First-principles data

With LDA, we obtain for TiOBr2 in P4/mmm a ρ of 3.994 g/cm^3, an average nearest-neighbor distance of 2.174 Å, a unit cell dimension a of 5.051 Å, a unit cell dimension c of 3.644 Å and an average distance from the Br site to its 2 nearest neighbors of 2.526 Å. As measured, TiOBr2 (phase not stated) has a density of 3.42 g/cm³ (293 K).

Calculations on NaAg2 in Fd-3m (P = 2.5 GPa) with PW91 yield a Hill-averaged Poisson ratio of 0.305, a polycrystalline longitudinal sound velocity of 4.087 km/s, an isotropic aggregate VS of 2.163 km/s and an elastic-constant Debye temperature TD of 263.4 K. Experimentally, NaAg2 (Fd-3m) at ambient pressure has a Debye temperature of 233 K (polycrystal, calorimetric, low-temperature heat capacity).

With GGA-PBEsol, we obtain for a nanosheet of GeSb2Se2Te2 (strained +1.2% along both in-plane axes) (remark: doubtful) an ionization potential of 4.45 eV.

Calculations on Pb3Hg3S2Se4 in P4mm with r²SCAN yield a formation energy per atom of -0.35 eV per atom.

Calculations on SnCSi2O8 in C2 (biaxially strained by -1.5% in the (001) plane) with GGA-PBE yield a longest Si bond length in the first coordination shell of 1.656 Å and a relative change in the (001) interplanar spacing of 0.860 %.

Calculations on ScTaO4 in Cmmm (lattice fixed to that of YTaO4) with MACE-MPA-0 (machine-learned potential) (remark: without LO-TO splitting) yield a maximum zone-center phonon frequency (no LO-TO splitting) of 667 cm⁻¹.

With r2SCAN+D3(BJ), we obtain for MgZn4O5 in R3m (remark: doubtful: it includes the strain energy of another functional's geometry) a formation energy per atom of -1.88 eV per atom.

With HSE06@PBE, we obtain for InGa7Se4S4 in Cm (+1% uniaxial strain along [010]) a calculated min. direct gap of 1.738 eV.

Calculations on ordered Hf0.5Zr0.5O2 in Cmmm with LDA yield a volume of 12.2 Å3/atom.

With PET-OMat-S+D3(BJ) (machine-learned potential), we obtain for Pd3P2S8 in P-3m1 a volume of 21.6 Å3/atom. Measurements on it find a volume of 22.54 Å³/atom (diffraction).

Calculations on Cs2SnCdCl6 in P4/mmm (lattice fixed to that of Cs2SnGeCl6) with MACE-MPA-0 (machine-learned potential) (remark: without LO-TO splitting) yield a maximum zone-center phonon frequency (no LO-TO splitting) of 229 cm⁻¹.

With GGA-PBEsol, we obtain for ordered Ge0.0625Si0.9375 in P3m1 (sheared by +1.2% between the [0001] and [11-20] axes) a ΔE vs. the undeformed cell of 0.424 meV/atom and a stress in shear of 0.560 GPa.

Calculations on tetragonal perovskite SrRuO3 in I4/mcm with GGA-PBE yield a net spin moment of 0.36 μB/atom. In experiments on SrRuO3 (Pnma), the net moment is 0.324 μB/atom (roughly, extrapolated to 0 K, by SQUID magnetometry, on a single crystal).

Calculations on NbWMo2S8 in Pmm2 (P = 1.5 GPa) with GGA-PBEsol (remark: doubtful) yield a N(E) within ~0.4 eV of EF of 0.237 states/eV per atom.

With GGA-PBEsol, we obtain for tetragonal PbTiO3 in P4mm (-1.6% uniaxial strain along [110]) (remark: doubtful) an effective mass of electrons of 0.85 m_e.

With HSE, we obtain for Li2TaAsO6 in P4/m (lattice fixed to that of Li2TaNbO6) a calculated min. direct gap of 2.221 eV.

Calculations on InGaSiO4 in C2/m with LAK yield a N(E) within ~0.4 eV of EF of 0.141 states/eV per atom.

Calculations on Ca3La3Sn2 in Pmmm with optB88-vdW yield a volume of 32.9 Å3/atom.

Calculations on Sn2Pt3S2Se8 in P-3m1 with LDA (remark: doubtful: it includes the strain energy of another functional's geometry) yield a formation energy per atom of -0.41 eV per atom.

Calculations on a nanosheet of GeBiSbSe4 (strained -1.2% along both in-plane axes) with HSE (remark: doubtful) yield an ionization potential of 5.65 eV.

Calculations on Hf2Ti3VN6 in Cm (uniaxial strain ∥ [001]: +0.5%) with r²SCAN yield a N(E) within ~0.4 eV of EF of 0.388 states/eV per atom, a ΔE vs. the undeformed cell of 0.330 meV/atom and a longitudinal stress in uniaxial tension (+) or compression (−) of 2.154 GPa.

Calculations on Si2CO6 in C222 with GGA-PBEsol yield a unit cell dimension a of 4.900 Å, a unit-cell parameter b of 8.133 Å, a unit cell dimension c of 5.261 Å, a ρ of 2.601 g/cm^3 and an average nearest-neighbor distance of 1.482 Å.

Calculations on CaCdZnS3 in P3m1 with vdW-DF-C09 yield a calculated min. direct gap of 1.639 eV.

Calculations on CoNi2Si6 in P-3m1 (biaxially strained by -4.5% in the (0001) plane) with GGA-PBEsol yield a unit cell dimension a of 3.595 Å, a unit cell dimension c of 9.617 Å, a ρ of 5.320 g/cm^3, an average nearest-neighbor distance of 2.246 Å, a min. Co–1NN distance of 2.232 Å and a longest Co bond length in the first coordination shell of 2.287 Å.

Calculations on HfVO4 in P-4m2 with GGA-PBE (remark: doubtful: it includes the strain energy of another functional's geometry) yield a formation energy per atom of -2.78 eV per atom.

With GGA-PBEsol, we obtain for Rb4GeS4 in P-43m (-3% biaxial strain in the (001) plane) (remark: doubtful) a hole conductivity effective mass (directional harmonic mean) of 5.186 m_e.

With revPBE, we obtain for NbCr in R-3m (remark: doubtful: it includes the strain energy of another functional's geometry) a formation energy per atom of 0.43 eV per atom.

Calculations on ordered PbZr0.5Ti0.5O3 in Amm2 (uniaxial strain ∥ [100]: +2%) with LDA (remark: doubtful) yield an effective mass of electrons of 0.45 m_e.

With GGA-PBEsol, we obtain for AgCuAl in Imm2 (P = 3 GPa) a volume of 13.8 Å3/atom.

With PET-OMat-S (machine-learned potential), we obtain for TaZr2P3 in I4/mmm a formation energy per atom of -1.04 eV per atom.

With EAM (force field), we obtain for TaW5Mo2 in Pm (biaxially strained by +1% in the (010) plane) a volume of 16.3 Å3/atom.

Calculations on AlW7 in P2/m with PET-MAD-S 1.6 (machine-learned potential) yield a volume of 15.8 Å3/atom.